Within r²SCAN-L, Ag$_{2}$ZnSnS$_{4}$ (Pmc2$_{1}$, orthorhombic) (remark: doubtful) is found to have a direction-averaged hole mass m$_{h}$ (harmonic mean) of 0.437 m0.
A neutral H interstitial in Hf6Al2N (Fm-3m) (36-atom cell, from the pure elements) was studied in optB88-vdW (remark: doubtful: it includes the strain energy of another functional's geometry), where its formation energy equals -0.42 eV.
Within DFT (r2SCAN), the neutral Ga vacancy (V$_{Ga}$) (site 6 of 6) in Ga$_{6}$NP$_{5}$ (P3m1, trigonal) (48-atom simulation cell) is found to have a mean outward NN displacement Δr around the defect of -0.171 angstrom and a largest displacement of a host atom of 0.202 angstrom.
ordered NaTa$_{0.5}$Nb$_{0.5}$O$_{3}$ (R3, rhombohedral) was studied in DFT-PBEsol, where its E$_{form}$ equals -2.63 eV/atom.
Within optB88-vdW, Ca$_{2}$BN$_{2}$Cl (001) (Pnma, orthorhombic) (13.4 Å thick) (remark: doubtful: the gap is so narrow that the bands may be crossed or inverted) is found to have a calculated direct band gap of 0.101 eV. In the lab, bulk Ca2BN2Cl (Pnma) shows a band gap of 3.99 eV (powder, diffuse reflectance).
Si replacing As (Si$_{As}$) (next to 3 Ir and 6 Zr) in ZrIrAs (P31m, trigonal) (sublattice concentration 1/9) was studied in DFT-PBEsol, where its ΔE$_{sub}$ equals -0.77 eV.
Within HISS, CdAs$_{2}$ (P4$_{1}$2$_{1}$2, tetragonal) is found to have a calculated direct band gap of 1.782 eV.
TaIr$_{5}$ (100) (Cmmm, orthorhombic) (5.8 Å thick) was studied in HSE12s, where its N(E) within ~0.2 eV of E$_{F}$ equals 0.794 states/eV per atom.
Within DFT (r2SCAN), ZrAg$_{2}$In (P4mm, tetragonal) is found to have a volume of 19.7 Å^3/atom.
Within r²SCAN+rVV10, Ag$_{3}$In (Pmmn, orthorhombic) is found to have a N(E) within ~0.2 eV of E$_{F}$ of 0.298 states/eV per atom.
Within r²SCAN+SOC, Mo$_{3}$N$_{2}$ (R$\bar{3}$c, rhombohedral) (remark: doubtful: it includes the strain energy of another functional's geometry) is found to have an E$_{form}$ of -0.34 eV/atom.
A neutral Zr-on-Pd antisite (Zr$_{Pd}$) in Zr$_{2}$PtPdCu$_{2}$In$_{2}$ (P$\bar{4}$m2, tetragonal) (32-atom cell, chemical potentials of the pure elements) was studied in r²SCAN+SOC (remark: doubtful: it includes the strain energy of another functional's geometry), where its formation energy equals 2.98 eV.
Within r²SCAN+D3(BJ), Nb$_{2}$TaMo$_{2}$W$_{4}$ (C2/m, monoclinic) is found to have a N(E) within ~0.4 eV of E$_{F}$ of 0.461 states/eV per atom.
Within rVV10, ordered GaTe$_{0.375}$Se$_{0.125}$S$_{0.5}$ (P1, triclinic) is found to have a calculated widest DOS gap near the Fermi level E$_{F}$ of 0.421 eV and a calculated gap between the highest occupied and lowest unoccupied levels of 0.421 eV.
U2SiGeO8 (I-4) was studied in PBEsol+U (remark: doubtful), where its calculated E$_{g}$ equals 0.00 eV.
Within DFT (r2SCAN), Ba$_{2}$Zn$_{2}$O$_{2}$SeTe (11$\bar{2}$0) (P3m1, trigonal) (8.4 Å thick) is found to have an ionization energy of 4.42 eV.
TaAlCu$_{4}$ (F$\bar{4}$3m, cubic) was studied in DFT-PBEsol, where its E$_{form}$ equals 0.05 eV/atom.
Within r²SCAN+rVV10, Cs$_{2}$ThCl$_{6}$ (111) (Fm$\bar{3}$m, cubic) (12.3 Å thick) is found to have a calculated direct band gap of 5.363 eV.
Sc replacing Ta (Sc$_{Ta}$) in TaSi$_{2}$ (P3$_{1}$12, trigonal) (sublattice concentration 1/9) was studied in DFT-PBEsol, where its N(E) within ~0.4 eV of E$_{F}$ equals 0.276 states/eV per atom.
Within DFT (r2SCAN), a neutral Cu interstitial (Cu$_{i}$) in Ca$_{6}$Au$_{5}$Cu (Cmmm, orthorhombic) (36-atom simulation cell) is found to have a N(E) within ~0.4 eV of E$_{F}$ of 0.595 states/eV per atom.
Within N12, Zr6TiC7 (C2/m) is found to have a N(E) within ~0.4 eV of E$_{F}$ of 0.175 states/eV per atom.
Within HISS, the (010) surface of LiFeAl2O6 (C2/m) (12.6 Å film) (remark: not the ground state) is found to have a calculated E$_{g}$ of 3.00 eV.
Within hybrid DFT (HSE06), the (100) surface of PdIn2 (I4/mcm) (9.8 Å film) is found to have a workfunction of 3.91 eV.
Sc replacing Ta (Sc$_{Ta}$) (14-fold site) in Zr$_{2}$Ta$_{3}$Ge$_{4}$ (P2$_{1}$/c, monoclinic) (sublattice concentration 1/12) was studied in hybrid DFT (HSE06), where its ΔE$_{sub}$ equals -0.69 eV.